ordered HgS0.25Te0.75 (No. 160), constrained to the Cd4STe3 lattice by DFT (LDA) → electronic density of states near the Fermi level (within about 0.2 eV) 0.061 states/eV per atom
In3Al2N2As3 (No. 160) by DFT-PBEsol → electronic density of states near the Fermi level (within about 0.2 eV) 0.159 states/eV per atom
Sr2HfZrP4 (P2/m) by DFT-PBEsol → formation energy -1.25 eV per atom
Li2TlAsI6 (No. 148) by optB88-vdW → formation energy -1.03 eV per atom
K2O (No. 136) by PBEsol+D3(BJ) (remark: without LO-TO splitting) → maximum zone-center phonon frequency (no LO-TO splitting) 292 cm⁻¹
Pd5SiAs (P4/mmm) by DFT (LDA) → electronic density of states near the Fermi level (within about 0.2 eV) 0.426 states/eV per atom
SnPtSSe3 (No. 156) by DFT (LDA) (remark: doubtful: it relaxed to a cell whose proportions differ from the given one's by over 8%) → formation energy -0.40 eV per atom
Al5As2Bi3 (R3m) by SG4 → cell volume per atom 27.9 A^3/atom
SrPdP (No. 194) by DFT-PBEsol → elastic constant C33 106.5 GPa, elastic constant C44 33.40 GPa, Poisson's ratio (Voigt–Reuss–Hill average) 0.308, longitudinal acoustic velocity (polycrystalline average) 4.767 km/s, transverse elastic wave velocity in the polycrystal 2.512 km/s, ΘD (elastic) 301.0 K
CsMg4Bi3 (No. 123) by DFT (LDA) → formation energy -0.40 eV per atom
BaMnSO (P21/m), -1% biaxial strain in the (010) plane by DFT-r2SCAN → cell volume per atom 19.8 A^3/atom
AgCu8 (No. 139), ε_biax = +2.4% in the (001) plane by DFT-HSE06 (remark: doubtful: the k-mesh, or the interpolation on it, may be too coarse) → electronic density of states near the Fermi level (within about 0.2 eV) 0.242 states/eV per atom
KIn2Cu3P2 (R-3m), on the lattice of KNa2Cu3P2 by DFT-r2SCAN → mean nearest-neighbour (NN) spacing 2.619 Å, mean bond length between the In site and its 14 nearest neighbours 3.154 Å
CaZnOS (No. 186), -0.75% uniaxial deformation along [11-20] by SCAN0 → calculated lowest direct bandgap 5.050 eV; vs measured: CaZnOS (P63mc): optical gap = 4.5 eV (the peak of the host exciton's band, not its onset, at 10 K, by luminescence excitation spectroscopy, on a powder)
V7Cu (Im-3m) by DFT-r2SCAN → cell volume per atom 13.0 A^3/atom
In2AlP2N (No. 8) by PBE0 → calculated VBM–CBM gap 1.55 eV
TaRh2B4 (No. 71), +0.75% uniaxial deformation along [001] by DFT-r2SCAN → cell volume per atom 9.5 A^3/atom
ZrPd2O6 (P-31m), +1% uniaxial strain along [1-100], other dimensions held by ωB97X (remark: doubtful: the k-points may have missed a band edge, or a crossing of bands) → calculated VBM–CBM gap 7.66 eV
Cs2RbWO3F3 (No. 146) by DFT-HSE06 (remark: doubtful: it includes the strain energy of another functional's geometry) → E_mix (ref. Rb3WO3F3 and Cs3WO3F3, both R3) -17.83 meV atom⁻¹
YNi2B2C (I4/mmm), -1.2% biaxial strain in the (100) plane by DFT-HSE06 → calculated VBM–CBM gap 0.00 eV; vs measured: unstrained YNi2B2C (I4/mmm): band gap = 0 eV (a metal, no gap)
Li2CdI4 (No. 65) by DFT-r2SCAN → formation energy -1.23 eV per atom
HgY (No. 221) by PET-OMAD-S (machine-learned potential) → bulk modulus B 67 GPa
RhCuAl6 (No. 225) by DFT-HSE06 (remark: without LO-TO splitting) → maximum zone-center phonon frequency (no LO-TO splitting) 395 cm⁻¹
Sc2InAl2N5 (No. 166) by TASK → harmonic average of the effective mass of holes over crystal directions 0.634 mₑ